{"compound": "Hf3CN2", "space_group": "P-3m1", "system": "under +0.8% of biaxial strain in the (0001) plane ({111} on the underlying cubic axes)", "method": "LDA", "density of electronic states g(E) within roughly 0.4 eV on either side of the Fermi level [states/eV per atom]": 0.272}
{"compound": "KCu4S3 (potassium copper sulfide)", "space_group": "P4/mmm, No. 123", "method": "r²SCAN", "density of electronic states g(E) within roughly 0.4 eV on either side of the Fermi level [states/eV per atom]": 0.514}
{"compound": "VN", "space_group": "P63/mmc", "system": "S substituting for N, 25% S", "method": "r²SCAN", "density of electronic states g(E) within roughly 0.4 eV on either side of the Fermi level [states/eV per atom]": 0.633}
{"compound": "C15 MgZn2", "space_group": "Fd-3m", "method": "LDA", "remark": "doubtful", "density of electronic states g(E) within roughly 0.4 eV on either side of the Fermi level [states/eV per atom]": 0.227}
{"compound": "ZrTi3Si4", "space_group": "Pm", "method": "GGA-PBE", "density of electronic states g(E) within roughly 0.4 eV on either side of the Fermi level [states/eV per atom]": 0.413}
{"compound": "alpha-magnesium", "system": "substitutional Ag, 6.25% Ag", "method": "GGA-PBE", "density of electronic states g(E) within roughly 0.4 eV on either side of the Fermi level [states/eV per atom]": 0.390}
{"compound": "S3SeTaW", "space_group": "P3m1, No. 156", "system": "Sb-for-S substitution (site 3 of 6), 16.7% Sb", "method": "rSCAN", "density of electronic states g(E) within roughly 0.4 eV on either side of the Fermi level [states/eV per atom]": 0.285}
{"compound": "MoW3Te8 (molybdenum tungsten telluride)", "space_group": "Pm, No. 6", "system": "Br-for-Te substitution (site 7 of 8), 12.5% Br", "method": "LDA+SOC", "density of electronic states g(E) within roughly 0.4 eV on either side of the Fermi level [states/eV per atom]": 0.306}
{"compound": "NbMo3S7Se", "space_group": "P3m1", "method": "GFN1-xTB (tight binding)", "remark": "doubtful: it relaxed to a cell whose proportions differ from the given one's by over 8%", "density of electronic states g(E) within roughly 0.4 eV on either side of the Fermi level [states/eV per atom]": 0.258}
{"compound": "NiZnSn2 intermetallic", "space_group": "P-3m1, No. 164", "system": "Ag-for-Zn substitution, under -2% of biaxial strain in the (0001) plane, 16.7% Ag", "method": "rev-vdW-DF2", "density of electronic states g(E) within roughly 0.4 eV on either side of the Fermi level [states/eV per atom]": 0.399}
{"compound": "BC2Hf2Zr", "space_group": "P3m1, No. 156", "system": "Nb-for-Zr substitution, 1 in 4", "method": "GGA-PBE", "density of electronic states g(E) within roughly 0.4 eV on either side of the Fermi level [states/eV per atom]": 0.248}
{"compound": "VWN2 (vanadium tungsten nitride)", "space_group": "Pmm2, No. 25", "system": "Sn-for-W substitution, 12.5% Sn", "method": "SCAN", "remark": "doubtful: the average over energy may be far from the value at the Fermi level itself, and can even change the other way", "density of electronic states g(E) within roughly 0.4 eV on either side of the Fermi level [states/eV per atom]": 0.394}
{"compound": "Ag6InSn intermetallic", "space_group": "P4/mmm, No. 123", "method": "revPBE", "remark": "doubtful", "density of electronic states g(E) within roughly 0.4 eV on either side of the Fermi level [states/eV per atom]": 0.314}
{"compound": "Li7Mg intermetallic", "space_group": "P-6m2, No. 187", "system": "Zn-for-Mg substitution, 1 in 6", "method": "GGA-PBEsol", "density of electronic states g(E) within roughly 0.4 eV on either side of the Fermi level [states/eV per atom]": 0.446}
{"compound": "α-thorium disilicide", "method": "r2SCAN+SOC", "density of electronic states g(E) within roughly 0.4 eV on either side of the Fermi level [states/eV per atom]": 0.630}
{"compound": "Ti3Ta3Ru4Cu2 intermetallic", "space_group": "P-3m1, No. 164", "method": "GGA-PBE", "density of electronic states g(E) within roughly 0.4 eV on either side of the Fermi level [states/eV per atom]": 0.621, "G_VRH [GPa]": 67.35, "Hill Young's modulus EH [GPa]": 182.4, "elastic constant C11 [GPa]": 312.6, "elastic constant C12 [GPa]": 158.2, "elastic constant C13 [GPa]": 151.9}
{"compound": "Ta5Ge3 (tantalum germanide)", "space_group": "Fmmm, No. 69", "method": "GGA-PBE", "density of electronic states g(E) within roughly 0.4 eV on either side of the Fermi level [states/eV per atom]": 0.380}
{"compound": "CPTa2", "space_group": "P4/mmm, No. 123", "method": "r²SCAN", "density of electronic states g(E) within roughly 0.4 eV on either side of the Fermi level [states/eV per atom]": 0.430}
{"compound": "CuSiO3", "space_group": "Cm", "method": "PBE+D3", "density of electronic states g(E) within roughly 0.4 eV on either side of the Fermi level [states/eV per atom]": 0.412, "spin polarization near the Fermi level [%]": -43.70, "maximum atom-resolved spin moment [μB]": 0.505}
{"compound": "Hf3Zr2N5", "space_group": "C2/m", "method": "PW91", "density of electronic states g(E) within roughly 0.4 eV on either side of the Fermi level [states/eV per atom]": 0.310}
{"compound": "Ag3Pb3AuBi intermetallic", "space_group": "Pmm2, No. 25", "method": "GGA-PBE", "density of electronic states g(E) within roughly 0.4 eV on either side of the Fermi level [states/eV per atom]": 0.379}
{"compound": "CaCu5-type LaCo5", "space_group": "P6/mmm", "method": "r²SCAN", "density of electronic states g(E) within roughly 0.4 eV on either side of the Fermi level [states/eV per atom]": 1.145, "spin polarization near the Fermi level [%]": -75.75, "maximum atom-resolved spin moment [μB]": 1.686, "experiment": "ordered moment = 1.6 μB (for Co, 293 K, time-of-flight neutron powder diffraction)"}
{"compound": "La4Bi3 intermetallic", "space_group": "I-43d, No. 220", "system": "Mg-for-Bi substitution, 8.33% Mg", "method": "r²SCAN", "density of electronic states g(E) within roughly 0.4 eV on either side of the Fermi level [states/eV per atom]": 0.987}
{"compound": "NbS3SeW", "space_group": "P1, No. 1", "method": "vdW-DF-cx", "density of electronic states g(E) within roughly 0.4 eV on either side of the Fermi level [states/eV per atom]": 0.471}
{"compound": "Ti4NiAl11 intermetallic", "space_group": "P4mm, No. 99", "method": "r²SCAN", "density of electronic states g(E) within roughly 0.4 eV on either side of the Fermi level [states/eV per atom]": 0.423, "spin polarization near the Fermi level [%]": -3.32, "maximum atom-resolved spin moment [μB]": 0.613}
{"compound": "Ge2Si2Ti3W", "space_group": "Pm, No. 6", "system": "Sb-for-Si substitution (next to 6 Si, 5 Ti and 1 W), 1 in 8", "method": "r2SCAN+SOC", "density of electronic states g(E) within roughly 0.4 eV on either side of the Fermi level [states/eV per atom]": 0.530}
{"compound": "Ba2FeTaO6", "space_group": "P4/mmm", "method": "GGA-PBEsol", "remark": "not the ground state", "density of electronic states g(E) within roughly 0.4 eV on either side of the Fermi level [states/eV per atom]": 0.219, "spin polarization near the Fermi level [%]": -41.75, "maximum atom-resolved spin moment [μB]": 3.321}
{"compound": "CGeSiSn", "space_group": "R3m, No. 160", "system": "Ga-for-Ge substitution (3-fold site), 1 in 8", "method": "LDA", "density of electronic states g(E) within roughly 0.4 eV on either side of the Fermi level [states/eV per atom]": 0.206}
{"compound": "TiMo3S8 (titanium molybdenum sulfide)", "space_group": "P-6m2, No. 187", "system": "neutral S self-interstitial, 36-atom cell", "method": "LAK", "density of electronic states g(E) within roughly 0.4 eV on either side of the Fermi level [states/eV per atom]": 0.136}
{"compound": "NiCuAl3 intermetallic", "space_group": "P3m1, No. 156", "system": "Co-for-Ni substitution, 25% Co", "method": "LAK", "density of electronic states g(E) within roughly 0.4 eV on either side of the Fermi level [states/eV per atom]": 0.226}
{"compound": "Pd (palladium)", "space_group": "Fm-3m, No. 225", "system": "substitutional Pt, 1 in 27", "method": "r²SCAN", "remark": "doubtful", "density of electronic states g(E) within roughly 0.4 eV on either side of the Fermi level [states/eV per atom]": 1.508}
{"compound": "SrRuO3 (SRO)", "space_group": "Cmcm, No. 63", "method": "GGA-PBE", "density of electronic states g(E) within roughly 0.4 eV on either side of the Fermi level [states/eV per atom]": 0.664}